{"compound": "cubic perovskite CsHgF3", "space_group": "Pm-3m", "system": "+1.2% biaxial strain in the (001) plane", "method": "HSE06@PBE", "calculated VBM–CBM gap [eV]": 2.51}
{"compound": "rhombohedral CrFe3O6", "space_group": "R3", "method": "PBE", "V/N [Å³ per atom]": 10.0}
{"compound": "rhombohedral GeSc2Te4", "space_group": "R-3m", "method": "rVV10", "E_f [eV atom⁻¹]": -0.83}
{"compound": "rhombohedral gallium phosphide", "space_group": "R-3m", "system": "-1% biaxial strain in the (11-20) plane", "method": "r²SCAN+D4", "V/N [Å³ per atom]": 19.8, "lab value": "unstrained GaP (F-43m): volume 20.24 Å³/atom (diffraction)"}
{"compound": "trigonal PtWSe4", "space_group": "P3m1", "method": "rev-vdW-DF2", "V/N [Å³ per atom]": 21.6}
{"compound": "tetragonal La2HgGeO6", "space_group": "P4/mmm", "method": "PBEsol", "electronic DOS in a window of about ±0.2 eV centered on the Fermi energy [states/eV per atom]": 0.321}
{"compound": "monoclinic Ga3Al5N8", "space_group": "Pm", "method": "r2SCAN", "remark": "without LO-TO splitting", "highest optical phonon frequency at Γ [cm^-1]": 811}
{"compound": "FeCoPd2", "space_group": "I-4m2", "method": "MACE-MPA-0 (machine-learned potential)", "V/N [Å³ per atom]": 13.8}